First-principles data

| Formula | Space group | Case | Theory | Remark | Net magnetic moment [μB/atom] | observed |
|---|---|---|---|---|---|---|
| tetragonal UCu3O4 | #139 | - | DFT-PBEsol | - | 0.13 | - |
| rhombohedral VS2 | #166 | - | HISS | - | 0.33 | - |
| CrSnO2 | P63/mmc | -0.75% biaxial strain in the (11-20) plane | optB88-vdW+U | - | 0.75 | - |
| rhombohedral ZrNiO3 | #148 | +1.5% biaxial strain parallel to (10-10), zero out-of-plane strain | r2SCAN+rVV10 | - | 0.40 | - |
| cubic AlCoRhZr | #216 | - | HISS | not the ground state | 0.25 | - |
| trigonal Mn2CaAs2 | #164 | - | MS-B86bl | not the ground state | 1.92 | - |
| cubic SnZnCo2 | #225 | +2.4% (110) biaxial strain | DFT-PBEsol | - | 0.10 | - |
| orthorhombic WHfV2S8 | #25 | - | rVV10 | - | 0.12 | - |
| cubic SnCoFeCr | #216 | - | DFT (LDA) | - | 0.75 | - |
| tetragonal Bi2Mn2BaO | #123 | - | DFT (r2SCAN) | - | 0.00 | - |
| triclinic AgTiF6 | #2 | - | vdW-DF | - | 0.12 | - |
| rhombohedral PtIr3Nd2 | #166 | - | MS-B86bl | - | 1.08 | - |
| 1T-CrTe2 | - | - | r2SCAN+rVV10 | - | 0.86 | saturation moment per atom 0.5667 μB |
| rhombohedral GaTiO3 | #148 | - | DFT-PBEsol | - | 0.20 | - |
| tetragonal VCs2F4 | #139 | - | DFT (r2SCAN) | - | 0.00 | - |
| Fe3GaAl2 | P4/mmm | -3.6% biaxial strain in the (001) plane | hybrid DFT (HSE06) | doubtful: the cell isn't fully relaxed | 0.95 | - |
| hexagonal CuNdSi | #194 | - | PBEsol+U | - | 1.04 | - |
| monoclinic IrRu2CoSc2 | #12 | - | PBEsol+SOC | - | 0.12 | - |
| rhombohedral AgCo3Ca2 | #166 | - | DFT-PBEsol | - | 0.58 | - |
| rhombohedral GdKTe2 | #166 | +0.8% [0001] uniaxial strain | r2SCAN+SOC | - | 1.74 | - |
| cubic Ni4PdPt | #216 | - | HISS | doubtful | 0.60 | - |
| L10 FeNi | - | - | HISS | doubtful: the cell isn't fully relaxed | 2.10 | Fe0.5Ni0.5 (alloy, Fm-3m): saturation moment per atom 1.56 μB (single crystal, 300 K, disordered, volume magnetization) |
| tetragonal Ga5AlCo4Rh2 | #139 | - | DFT-PBEsol | - | 0.07 | - |
| monoclinic CuMgF4 | #14 | - | PBEsol+SOC | - | 0.17 | - |
| W2V2SSe7 | P3m1 | on the lattice of W2Mo2SSe7 | LAK | - | 0.16 | - |
| tetragonal Cu2NiMn | #139 | - | HISS | - | 1.25 | - |
| SrPbFeNbO6 | F-43m | - | WC | not the ground state; doubtful: the run may have ended in a false, metastable or unconverged electronic or spin state | 0.14 | - |
| tetragonal MgNi2IrB | #123 | lattice fixed to that of IrNi2InB | hybrid DFT (HSE06) | - | 0.01 | - |
| MgVI4 | R-3m | - | HSE06+D3(BJ) | - | 0.50 | - |
| chalcopyrite AgFeSe2 | I-42d | - | BEEF-vdW | - | 0.00 | - |
| PbFCl-type CeOBr | - | - | DFT (r2SCAN) | - | 0.33 | - |
| hexagonal Ag3Ru | #187 | lattice fixed to that of RuRh3 | DFT (r2SCAN) | doubtful | 0.32 | - |